At the r2SCAN+D3(BJ) level, TiMoS4 (P-6m2) (+3% biaxial strain in the (0001) plane) shows an out-of-plane strain ε⊥ for the (0001) orientation of -1.094 %.

At the PBEsol level, W3MoO12 (#123) (biaxial ε∥ = -1%, (001) plane) shows an out-of-plane strain ε⊥ for the (001) orientation of 0.152 %.

At the HSEsol level, InGa3AlAs5 (#44) (Imm2 ordering, 20% unlike pairs) shows a calculated bandgap of 1.25 eV.

At the HSE06 level, NaBiSn2O6 (#123) shows a calculated bandgap of 3.48 eV.

According to PBEsol, LiMg14SbO16 (#123) has a cell volume per atom of 9.8 Å3/atom.

According to PET-OMAD-S (machine-learned potential), Ge4SSeTe2 (#12) has a cell volume per atom of 22.9 Å3/atom.

At the LAK level, NbTiSe4 (#31) (remark: doubtful: it includes the strain energy of another functional's geometry) shows an E_f of -0.88 eV per atom.

According to PBE, SrCaRu2O6 (#121) (biaxial ε∥ = -0.5%, (001) plane) has an average DOS within approximately ±0.2 eV of the Fermi level of 0.441 states/eV per atom, a spin polarisation in the vicinity of the Fermi level of -45.07 %, a maximum local spin moment of 1.339 Bohr magnetons, an E_strain of 0.578 meV/atom and an average in-plane stress (tensile positive) of -1.430 GPa.

At the r2SCAN+rVV10 level, Cd2SSe (P4/nmm) shows a D_calc of 6.535 g/cm3, an average distance from each atom to its closest neighbor of 2.704 Å, a lattice parameter a of 3.927 Å, a lattice constant c of 11.07 Å and an avg. NN distance at the Cd site (3 neighbors) of 2.748 Å.

At the PBE level, Cu2InAlO4 (#164) shows a D_calc of 5.654 g/cm3, an average distance from each atom to its closest neighbor of 1.920 Å, a lattice parameter a of 3.111 Å, a lattice constant c of 11.67 Å and an avg. NN distance at the Al site (6 neighbors) of 2.012 Å.

At the PBE level, tetragonal barium titanium oxide (biaxial ε∥ = +2%, (001) plane) shows an E_strain of 7.664 meV/atom and an average in-plane stress (tensile positive) of 4.602 GPa.

At the PBEsol level, HfZrTi2W8 (#156) shows an average DOS within approximately ±0.4 eV of the Fermi level of 0.585 states/eV per atom.

At the LDA+U level, cobalt(III) fluoride (#167) (sheared by +5.4% between the [11-20] and [0001] axes) shows a calculated bandgap of 0.74 eV.

According to PBEsol, cubic caesium silver indium chloride (-1% uniaxial strain parallel to [111]) (remark: without LO-TO splitting) has a highest Γ-point phonon frequency of 278 cm^-1. When unstrained Cs2AgInCl6 (Fm-3m) is measured, the highest zone-centre phonon is 298 cm⁻¹ (powder, Raman spectroscopy).

According to r2SCAN, YHf2TaO8 (#82) has a mh* (harmonic average over directions) of 1.881 m₀.

According to r2SCAN, La2YAlO6 (#123) has an electron effective mass m* of 0.68 m₀.

According to PBE, TiSnO4 (Pnc2) (-2.4% uniaxial strain along [010], other dimensions held) has a static relative permittivity of 21.9.

At the PBE+D3(BJ) level, NbMoS4 (#187) ((0001) in-plane biaxial strain of +3%, no out-of-plane cell relaxation) (remark: without LO-TO splitting) shows a highest Γ-point phonon frequency of 424 cm^-1.

According to rVV10, a two-dimensional crystal of GeSb2Se2Te2 (uniaxial strain εyy = -2%, y in-plane and ⊥ shortest lattice vector) has a mh* (harmonic average over directions) of 0.464 m₀, an E_strain of 2.102 meV/atom and a σ2D (uniaxial, tensile positive) of -1.567 N/m.

According to rev-vdW-DF2, AgInH2O2 (#38) has an average DOS within approximately ±0.2 eV of the Fermi level of 0.007 states/eV per atom.

According to PBE, Cd8SSe4Te3 (P3m1) (+1% biaxial strain in the (0001) plane, other dimensions held) has an average distance from each atom to its closest neighbor of 2.722 Å, a shortest Cd nearest-neighbour distance of 2.580 Å and a largest Cd–ligand distance in the first coordination shell of 2.884 Å.

According to r2SCAN, SnSi2 (P6/mmm) (remark: doubtful: it relaxed to a cell whose proportions differ from the given one's by over 8%) has an E_f of 0.58 eV per atom.

At the PBEsol level, greenockite (cadmium(II) sulfide) (biaxial ε∥ = +2.4%, (0001) plane) shows a cell volume per atom of 25.4 Å3/atom. Measurements on unstrained CdS (P63mc) find a volume of 25.12 Å³/atom (diffraction).

According to r2SCAN, Hf2WVO8 (Cmmm) (+2% biaxial strain in the (100) plane, other dimensions held) has an average distance from each atom to its closest neighbor of 1.986 Å, a shortest Hf nearest-neighbour distance of 2.036 Å and a largest Hf–ligand distance in the first coordination shell of 2.148 Å.

According to HSE03, boron nitride (#42) (biaxial ε∥ = +3%, (010) plane) has a calculated direct band gap of 5.409 eV. In experiments on BN (hexagonal (layered), P63/mmc), the smallest direct gap is 6.42 eV (film, 300 K, photocurrent excitation spectroscopy).

At the rev-vdW-DF2 level, WTiSe3Te (P3m1) shows a D_calc of 7.399 g/cm3, an average distance from each atom to its closest neighbor of 2.592 Å, a lattice parameter a of 3.448 Å, a lattice constant c of 13.00 Å and an avg. NN distance at the Ti site (6 neighbors) of 2.567 Å.

According to HSE06@PBE, LaBiLu2O6 (#6) has a calculated direct band gap of 4.425 eV.

According to PBEsol, hcp nickel (non-spin-polarized) has a cell volume per atom of 10.4 Å3/atom. Experimentally, Ni (Fm-3m) has a volume of 10.94 Å³/atom (293 K, diffraction).

At the LDA level, cubic perovskite CsCdF3 (Pm-3m) shows a calculated bandgap of 2.95 eV.

At the PBE level, Cu6CdCl8 (#225) shows a cell volume per atom of 18.5 Å3/atom.

At the vdW-DF-cx level, TaMoSe4 (#187) (remark: doubtful: it includes the strain energy of another functional's geometry) shows an E_f of -0.72 eV per atom.

According to PBEsol, Fe7Pt8Pd (Cmmm) has a net spin moment of 1.44 Bohr magnetons per atom.